Calculated properties

| Compound | Space group | System | Functional | Remark | Result | experiment |
|---|---|---|---|---|---|---|
| Zr₄AlC₃ | P6₃/mmc | - | MACE-MPA-0 (machine-learned potential) | - | bulk modulus 188 GPa | - |
| CaMg₂Sb₂ | P-3m1 | - | PET-OMAD-S (machine-learned potential) | - | volume 27.7 Å³/atom | volume 28.51 Å³/atom (diffraction) |
| Sn₃N₄ (tritin tetranitride) | P31c | - | PET-OMat-S (machine-learned potential) | without LO-TO splitting | highest zone-center phonon 741 cm-1 | - |
| Li₂InMg | Fm-3m | under an applied pressure of 2 GPa | PBEsol | - | density of states within about 0.2 eV of the Fermi level 0.285 states/eV per atom; shear modulus (Hill average) 28.10 GPa; Young's modulus (Hill average) 68.82 GPa; elastic constant C11 57.12 GPa; elastic constant C12 33.93 GPa; elastic constant C44 50.08 GPa | - |
| LiCu3In2 | P-3m1 | - | PBEsol | - | computed band gap 0.00 eV | - |
| PtPd₂NiSi₄ | Pm | +2.25% uniaxial deformation along [010], cell otherwise fixed | MACE-MPA-0 (machine-learned potential) | - | energy relative to the unstrained cell 3.593 meV/atom; uniaxial stress, positive in tension 3.511 GPa | - |
| PbGe2C | P3m1 | - | rev-vdW-DF2 | - | volume 19.6 Å³/atom | - |
| GaAlSeS | P3m1 | -1.2% biaxial strain parallel to (0001) | PBE+D3(BJ) | - | strain normal to the (0001) plane 0.619 % | - |
| Cs2CdSeSO6 | R3m | at 4.5 GPa | GW (G0W0 from PBE) | - | computed smallest direct gap 6.030 eV | - |
| InTe (indium(II) telluride) | - | sheet, +1% in-plane biaxial strain | PBEsol | - | electron affinity 3.96 eV | - |
| TaNbNi₆ | Pmm2 | +1.5% biaxial strain parallel to (100) | WC | - | density of states within about 0.2 eV of the Fermi level 0.668 states/eV per atom | - |
| Ti2W3 | C2/m | - | PET-OMat-S (machine-learned potential) | - | formation energy -0.05 eV/atom | - |
| TiMo₃Ge₈ | Pm | -3% uniaxial deformation along [100], cell otherwise fixed | PBEsol | - | mean distance to the nearest neighbour 2.562 Å; shortest distance from Mo to its first shell of neighbours 2.542 Å; longest distance from Mo to its first shell of neighbours 2.881 Å | - |
| MoVAl | I4mm | - | PBEsol | - | density 6.613 g/cm³; mean distance to the nearest neighbour 2.617 Å; lattice constant a 3.182 Å; lattice constant c 8.624 Å; mean distance from the V site to its 14 nearest neighbours 2.838 Å | - |
| SnWO₅ | Cm | - | PET-MAD-S 1.6 (machine-learned potential) | - | lowest optical phonon at the zone centre (negative if imaginary) 88.77 cm⁻¹ | - |
| ZnZrI6 | R3 | +1.5% shear strain between [11-20] and [1-100] | PBE+D3(BJ) | - | hole mass (harmonic mean over directions) 0.778 m_e; energy relative to the unstrained cell 0.240 meV/atom; shear stress 0.129 GPa | - |
| Zn₂SiO₄ (zinc orthosilicate) | I4/mmm | - | rigid-ion Morse (force field) | - | volume 9.5 Å³/atom | Zn2SiO4 (R-3): volume 12.52 Å³/atom (diffraction) |
| Rb₂NiF₆ (rubidium hexafluoronickelate(IV)) | Fm-3m | +3% biaxial strain parallel to (001) | AM05 | - | energy relative to the unstrained cell 2.679 meV/atom; mean in-plane stress, positive in tension 0.808 GPa | - |
| W₄Ni₂B | Fd-3m | - | PBE | - | formation energy -0.09 eV/atom | - |
| Mn₆RuPtN₂ | P4/mmm | - | SevenNet-0 (machine-learned potential) | without LO-TO splitting | highest zone-center phonon 485 cm-1 | - |
| LiAu₃O₂ | R-3m | - | PBEsol | - | formation energy -0.45 eV/atom | - |
| RuNi₂Ge | Fm-3m | - | MS2 | - | volume 12.0 Å³/atom | - |
| ScBi₂FeO₆ | R3 | applied [11-20]–[0001] shear of +6.75% | LDA+U | not the ground state | largest spin moment on one atom 4.067 μB | - |
| HfTi₃Se₈ | I-42m | - | MACE-MPA-0 (machine-learned potential) | - | lowest optical phonon at the zone centre (negative if imaginary) -46.20 cm⁻¹ | - |
| Y₂Cr₂O₃S₃ | P-4m2 | - | PBE | - | magnetic moment 0.59 μB/atom | - |
| GeSi₃ | R3m | -1.2% strain applied along the [0001] axis | Tersoff (force field) | - | energy relative to the unstrained cell 1.531 meV/atom; uniaxial stress, positive in tension -1.990 GPa | - |
| CaMgBiF | P4/nmm | - | PBEsol | - | formation energy -1.76 eV/atom | - |
| C54 titanium disilicide | Fddd | -1.2% strain applied along the [010] axis | PBE | - | volume 14.0 Å³/atom | unstrained TiSi2 (Fddd): volume 14.14 Å³/atom (diffraction) |
| K₂ReI₆ (dipotassium hexaiodorhenate) | Fm-3m | - | AM05 | - | magnetic moment 0.33 μB/atom | - |
| WNb | Pm-3m | - | LDA | - | volume 16.1 Å³/atom | - |
| RbAsF₆ (rubidium hexafluoroarsenate(V)) | R-3 | - | r2SCAN+rVV10+SOC | - | computed smallest direct gap 6.697 eV | - |
| Zr₃TiO₈ | Pmm2 | - | PBE+U | - | computed band gap 2.93 eV | - |